DFT results

With r2SCAN, we obtain for ScErO₂ [R-3m] a volume per atom of 16.6 Å^3/atom.

With HSE06, we obtain for Cd₃BeSTe₃ [P3m1] a ΔHf of -0.44 eV atom⁻¹.

With PBEsol, we obtain for NiPtZr₂Ge₂ [P-4m2] (at the lattice parameters of Ti₂PtNiGe₂) a calculated electronic band gap of 0.40 eV.

Calculations on Al4N3P [Cm] with PBEsol (remark: doubtful: the gap is so narrow that the bands may be inverted) yield a hole eff. mass (directional harmonic avg.) of 0.387 mₑ.

Calculations on ZnLiRbS₂ [C2/c] with r2SCAN+D3(BJ)-ATM (remark: doubtful: it includes the strain energy of another functional's geometry) yield a ΔHf of -1.35 eV atom⁻¹.

With PBEsol, we obtain for ordered Mg₀.₅Hg₀.₅SnSe₂ [P2/m] a bulk modulus B0 of 61 GPa.

With PBEsol, we obtain for ordered Mg₀.₇₅Zn₀.₂₅S₀.₅Se₀.₅ [C2] a ⟨ε∞⟩ of 4.944 and a static refractive index n(0) averaged over directions of 2.223.

Calculations on AgCuNi2O4 [P-6m2] with r2SCAN yield a ΔHf of -0.87 eV atom⁻¹.

With TASK, we obtain for TiAg₄Se₄ [I-42m] a hole eff. mass (directional harmonic avg.) of 1.252 mₑ.

With PBEsol, we obtain for GaInS₃ [P6₃/mmc] a volume per atom of 20.9 Å^3/atom.

Calculations on Al₂CuNiPt₂Ti₂ [P-4m2] (-2% uniaxial strain parallel to [001]) with PBEsol yield a lowest Γ-point phonon frequency excluding acoustic modes (imaginary reported as negative) of -34.79 1/cm.

With HSE06, we obtain for V₂CuO₆ [P-1] (-0.5% uniaxial strain parallel to [001]) a net magnetic moment μ of 0.11 Bohr magnetons per atom.

Calculations on α-quartz GeO2 [P3121] with PBEsol (remark: without LO-TO splitting) yield a highest optical phonon frequency at Γ of 903 1/cm. In experiments on it, the highest zone-centre phonon is 960 cm⁻¹ (Raman).

With HSE06, we obtain for TiAl3-type InPd₃ (+2% biaxial strain parallel to (110)) a volume per atom of 16.3 Å^3/atom.

With r2SCAN, we obtain for CuPN₂ [I-42d] a unit-cell edge length a of 4.460 angstrom, a lattice parameter c of 7.671 angstrom, a mass per unit volume of 5.334 g cm⁻³, an avg. NN distance rNN of 1.757 angstrom, a smallest first-neighbour distance of phosphorus of 1.643 angstrom and a longest P–neighbour distance in the first coordination sphere of 1.643 angstrom. When it is measured, a = 4.503, c = 7.616 Å (powder X-ray diffraction).

With r2SCAN, we obtain for La₃CdO [Pm-3m] (-1% uniaxial strain parallel to [110]) a mass per unit volume of 6.923 g cm⁻³, an avg. NN distance rNN of 2.741 angstrom, a smallest first-neighbour distance of lanthanum of 2.533 angstrom, a longest La–neighbour distance in the first coordination sphere of 2.548 angstrom and a mean transverse normal strain of 0.264 %.

Calculations on Heusler InPd₂Zr with HSE06 yield a ΔHf of -0.88 eV atom⁻¹.

Calculations on Na2SrMgBi2 [P-4m2] with PBEsol yield a ΔHf of -0.45 eV atom⁻¹.

Calculations on HfSc₂MgO₆ [R3] with LDA yield a ⟨ε∞⟩ of 4.422, a static refractive index n(0) averaged over directions of 2.103 and a birefringence (ne − no) of -0.071.

Calculations on Sr2Au2PSb [Amm2] with PET-OMAD-S (machine-learned potential) yield a highest Γ-point phonon frequency of the simulation cell of 244.8 1/cm.

With MACE-MPA-0 (machine-learned potential), we obtain for ordered MgS₀.₆Se₀.₂Te₀.₂ [R3m] an elastic stiffness coefficient c44 of 13.16 GPa, a νH of 0.353, a polycrystalline longitudinal sound velocity of 5.117 km s⁻¹, an aggregate shear-wave velocity VS of 2.437 km s⁻¹ and a Debye temperature from elastic wave velocities of 275.0 K.

With BLYP, we obtain for Ni₂PtSi₄ [R-3m] a ΔHf of -0.30 eV atom⁻¹.

With r2SCAN, we obtain for AlB2N3 [I-4m2] (at 3 GPa) a volume per atom of 7.2 Å^3/atom.

With HSE06, we obtain for IrLiTe₂ [R-3m] a calculated minimum direct band gap of 1.629 eV, a hole eff. mass (directional harmonic avg.) of 0.564 mₑ, a Hill-averaged shear modulus GH of 22.10 GPa, a Hill-averaged Young's modulus of 57.47 GPa, an elastic stiffness coefficient c11 of 132.4 GPa and an elastic stiffness coefficient c12 of 47.56 GPa.

With MACE-MPA-0 (machine-learned potential), we obtain for TaTlSr₂O₆ [C2/m] a volume per atom of 14.6 Å^3/atom.

With PET-MAD-S 1.6+D3(BJ) (machine-learned potential), we obtain for Mg5Zn2O7 [I4/mmm] a bulk modulus B0 of 172 GPa.

Calculations on Sc5Co4Ni [P4/mmm] (+1.6% uniaxial strain along [100]) with rMS-RPBEl yield a net magnetic moment μ of 0.14 Bohr magnetons per atom.

Calculations on Mo₄WTa [Cmmm] (-1% biaxial strain parallel to (010)) with PBEsol (remark: without LO-TO splitting) yield a highest optical phonon frequency at Γ of 280 1/cm.

With LDA, we obtain for Li₅NBr₂ [Immm] (remark: without LO-TO splitting) a highest optical phonon frequency at Γ of 696 1/cm.

Calculations on InRuZr₂ [P4/mmm] (at a pressure of 16 GPa) with PBEsol (remark: without LO-TO splitting) yield a highest optical phonon frequency at Γ of 236 1/cm.

Calculations on ZnPt₆Sb [Fm-3m] with r2SCAN yield a lowest Γ-point phonon frequency excluding acoustic modes (imaginary reported as negative) of -40.99 1/cm.

With rVV10, we obtain for W₆B₃C [Amm2] a ΔHf of 0.01 eV atom⁻¹.